Compound, Symmetry, Case, Theory, Remark, Result, observed
Sc3Te2Se, "P-3m1, #164", -, optB88-vdW, -, mean atomic volume 24.1 Å³ per atom, -
LaSeF, P63/mmc, -, DFT (PBEsol), -, minimum optical phonon frequency ω_min at the Γ point (imaginary modes negative) 80.02 1/cm; direction-averaged lattice contribution to the thermal conductivity at room temperature 5.147 W m⁻¹ K⁻¹; 300 K lattice thermal conductivity (LTC) transverse to the c axis 5.380 W m⁻¹ K⁻¹; lattice thermal conductivity in the c direction at room temperature 4.681 W m⁻¹ K⁻¹; lattice thermal conductivity (κxx + κyy + κzz)/3 at room temperature with one isotope per element 5.269 W m⁻¹ K⁻¹, -
K2TlInO4, "P2/m, #10", -, DD-RSH-CAM+SOC, -, theoretical energy gap 3.70 eV, -
Nb4B2SnP, "P-6m2, #187", -, rSCAN, -, density of states N(E) averaged over approximately EF ± 0.2 eV 0.371 states/eV per atom, -
TiAl2, P6/mmm, -, DFT (PBEsol), -, mean atomic volume 15.8 Å³ per atom, TiAl2 (Cmmm): volume = 16.09 Å³/atom (diffraction)
La3MoO6, R-3, -, DFT (r2SCAN), not the ground state, enthalpy of formation -3.19 eV per atom, -
SrMg2P2, "P-3m1, #164", +1.6% uniaxial strain along [0001], DFT-LDA, -, mean atomic volume 22.5 Å³ per atom, -
AlSiCN, "P3m1, #156", -, DFT-LDA, -, mean atomic volume 10.2 Å³ per atom, -